First-principles data

We ran PBEsol on ordered Cs0.75Rb1.25Te in Pm and found that its orientationally averaged effective hole mass (harmonic average) is 1.338 mₑ, its highest phonon frequency at q = 0 for the cell used in the calculation is 95.76 1/cm and its E_mix (ref. Cs2Te and Rb2Te, both Pnma) is 10.16 meV per atom. Experiment gives unstrained YNi2B2C (I4/mmm) a resistivity of 36 μΩ cm (single crystal, 300 K). When YNi2B2C in I4/mmm (+1.2% biaxial strain in the (100) plane) is calculated with PBEsol, the room-temperature resistivity is 32.1 micro-ohm cm. When Au3In in Pm-3m is calculated with LDA (remark: without LO-TO splitting), the ω_max(Γ) is 161 1/cm. When InPtPd2 in P4/mmm is calculated with HSE06 (remark: doubtful: it includes the strain energy of another functional's geometry), the enthalpy of formation is -0.57 eV atom⁻¹. As measured, unstrained AgGaS2 (I-42d) has a = 5.757 Å. As measured, unstrained AgGaS2 (chalcopyrite, I-42d) has a density of 4.72 g/cm³ (X-ray). We ran r²SCAN on chalcopyrite silver gallium disulfide in I-42d (+0.75% [001] uniaxial strain) and found that its a-axis length is 5.739 Å, its unit-cell edge length c is 10.47 Å, its ρ is 4.656 g/cm³, its average nearest-neighbor distance is 2.355 Å, its shortest bond length from Ag to its first coordination sphere is 2.554 Å and its longest Ag bond length in the first coordination shell is 2.554 Å. When Mg2ZrN2 in P-3m1 (-2% uniaxial strain along [0001]) is calculated with PET-OMat-S (machine-learned potential), the strain energy Es is 2.780 meV per atom and the tension-positive uniaxial stress is -3.243 GPa. We ran MACE-MPA-0 (machine-learned potential) on Rh7Co in Fm-3m (remark: not the ground state; without LO-TO splitting) and found that its ω_max(Γ) is 235 1/cm. When SrNiSi2 in R3m is calculated with r²SCAN, the calculated band gap is 0.00 eV.